DFT results

We ran PBE+D3(BJ) on C₂MnO₆ (P2₁/c) (↑↓↑↓ spin stacking of (001) planes) and found that its net spin moment is 0.00 Bohr magnetons per atom.
We ran PBE on Au₅Zn₈ (I4̄3m) (with the lattice vectors of Cu₅Zn₈) (remark: doubtful) and found that its D(E) averaged from about 0.4 eV below to about 0.4 eV above EF is 0.159 states/eV per atom.
When Cl₂ILi (R3̄m) is calculated with SevenNet-0 (machine-learned potential) (remark: doubtful: it relaxed to a cell whose proportions differ from the given one's by over 8%), the lowest optical phonon frequency at Γ (imaginary shown as negative) is -125.2 cm-1.
We ran LDA on anatase (O₂Ti) and found that its computed smallest direct gap is 2.362 eV. Experimentally, it has a smallest direct gap of 3.5 eV (anatase).
We ran LDA on H₆ZnZr (R3̄m) and found that its computed E_gap is 0.00 eV.
When ClCoNiP (P3m1) is calculated with PET-OMat-S (machine-learned potential), the VRH shear modulus G is 16.76 GPa, the modulus of elasticity (Hill average) is 46.17 GPa, the c11 is 67.85 GPa, the c12 is 41.04 GPa, the c13 is 55.85 GPa and the c33 is 200.2 GPa.
We ran PET-OMAD-S (machine-learned potential) on NiPdPtRu (Pmmm) and found that its V/N is 13.4 Å³/atom.
We ran PBE on thortveitite-type In₂O₇Si₂ (+0.75% (100) biaxial strain) and found that its unit cell dimension a is 6.684 angstrom, its b is 8.819 angstrom, its cell length c is 4.801 angstrom, its density ρ is 4.795 g/cm³, its average distance from each atom to its closest neighbor is 1.737 angstrom and its smallest first-neighbour distance of indium is 2.154 angstrom. In the lab, In2O7Si2 (C2/m) shows a = 6.626, b = 8.604, c = 4.707 Å (single crystal, 300 K, single-crystal X-ray diffraction, on the paper's own axes). In the lab, unstrained In2O7Si2 (C2/m) shows a density of 5112 kg/m³.
When RuNiCo2 (P4/mmm) (at 6 GPa) is calculated with PBE, the V/N is 11.5 Å³/atom.
We ran PBE on HfNiSi (F-43m) (+3% biaxial strain in the (001) plane) and found that its V/N is 16.9 Å³/atom.
We ran MACE-MPA-0 (machine-learned potential) on ordered PtS₁.₂₅Se₀.₇₅ (Cm) and found that its lowest optical phonon frequency at Γ (imaginary shown as negative) is 84.20 cm-1.
When ordered Sn₀.₂₅Ge₀.₂₅Si₀.₅O₂ (Pm) is calculated with GW (G₀W₀@PBE), the computed E_gap is 4.53 eV.